DFT results

At the HISS level, the In₂Ga₂P₃As (112̄0) surface (P3m1) (10.1 Å film) shows a theoretical bandgap of 2.2 eV.
According to r2SCAN, the (010) face of LaSb₂ (lanthanum diantimonide) (P2₁/c) (3.6 Å film) has a theoretical bandgap of 0.0 eV. As measured, bulk LaSb2 (Cmce) has a band gap of 0 eV (a metal, no gap).
According to HSEsol, BaMoWO6 (P312) has a theoretical bandgap of 0.0 eV.
According to TASK, Sr5Pb3O8 (Imm2) has a theoretical bandgap of 2.5 eV.
According to PBEsol+SOC, the (101) face of Pr₂O₂Te (praseodymium oxytelluride) (I4/mmm) (7.6 Å film) has a theoretical bandgap of 0.0 eV. As measured, Pr2O2Te (I4/mmm) has an optical gap of 2.6 eV (roughly, at an unstated temperature, from a diffuse-reflectance Tauc plot, on a powder).
At the HSE06+D3 level, a freestanding sheet of Ca₂CdI₆ (P3̄1m) (1 layer) shows a theoretical bandgap of 4.0 eV.
At the PBEsol level, YIr₄Ga₆ (I4̄2m) shows a theoretical bandgap of 0.0 eV.
According to HISS+SOC, AgAuCl4 (C2/c) has a theoretical bandgap of 2.8 eV.
At the HSE06 level, the CaAu₂AgAl₂ (112̄0) surface (P3̄m1) (4.4 Å film) shows a theoretical bandgap of 0.0 eV.
According to GW (G0W0 from r2SCAN), Al2Si2P3Br3 (P31m) has a theoretical bandgap of 3.2 eV.
At the PBEsol level, Zr8PdPt7Sn2Ge2Si4 (Cm) shows a theoretical bandgap of 1.1 eV.
At the HSEsol level, the Mo₆Ni₇ (101̄1) surface (R3̄m) (12.1 Å film) shows a theoretical bandgap of 0.0 eV.
According to HSE06, AgZn2GaS2Se2 (Cm) has a theoretical bandgap of 1.4 eV.
According to vdW-DF-cx, the (001) surface of PtNiZn3 (C2/c) (8.6 Å film) has a theoretical bandgap of 0.0 eV.
According to SCAN+rVV10, the CdHgZnSe₃ (010) surface (Cm) (8.4 Å film) has a theoretical bandgap of 1.4 eV.
According to HISS, MnBiS₂Br (C2/m) (remark: not the ground state) has a theoretical bandgap of 2.7 eV.
At the PBEsol+DMFT level, the TmCo₂B₂C (100) surface (I4/mmm) (6.9 Å film) (remark: 4f levels left out) shows a theoretical bandgap of 0.0 eV.
At the SCAN+rVV10 level, IrAg2NiAl4 (Fmm2) shows a theoretical bandgap of 0.0 eV.
According to HSE06, Be₂SeTe (I4̄2d) has a theoretical bandgap of 3.0 eV.
At the PBEsol level, GaAl₂N₃ (I4̄m2) shows a theoretical bandgap of 3.1 eV. Experiment gives GaAl2N3 (alloy, P63mc) a band gap of 4.87 eV (film, optical transmittance and reflectance).
According to HSE06+D3(BJ), TiPtS₃Se (Cm) has a theoretical bandgap of 1.0 eV.
According to r2SCAN, the SrRhZnIn (112̄0) surface (R3m) (4.4 Å film) has a theoretical bandgap of 0.0 eV.
At the LDA level, the Ru₃RhAl₄ (100) surface (I4/mmm) (6.3 Å film) shows a theoretical bandgap of 0.0 eV.
According to r2SCAN, In₂GaBSb₄ (Pm) has a theoretical bandgap of 0.0 eV.